crystal	symmetry	system	experiment	method	volume [Å^3/atom]
tin ditelluride	Fd-3m	-	-	DFT (LDA)	29.4
C6H14P4O4Te2	P-1	-	-	rVV10	13.7
FePt2Pd	Pmmm	-	-	rVV10	15.2
Cu2ZnZrSSe3	P1	-	-	DFT-PBEsol	21.7
rutile TaO2	P42/mnm	-	TaO2 (I41/a): volume 11.31 Å³/atom (diffraction)	SevenNet-0 (machine-learned potential)	12.0
La2GaAl2Sn	P-6m2	P-6m2 order with 62% unlike pairs	-	DFT-r2SCAN	25.7
ordered SnS0.2Se0.6Te0.2	I4mm	external pressure of 0.5 GPa	-	PET-OMAD-S (machine-learned potential)	26.7
PdInSn4	P4/mmm	-	-	DFT-PBEsol	25.8
RaAs2O6	P-31m	+1.6% uniaxial strain along [1-100]	-	PET-MAD-S 1.6 (machine-learned potential)	14.1
ordered Cd0.2Hg0.6Zn0.2Se	Imm2	-	-	PET-MAD-S 1.6 (machine-learned potential)	28.1
Zr4Ti2WBi	Amm2	-	-	HSE12s	20.7
Pd3FePt4	P4/mmm	-	-	DFT-HSE06	14.8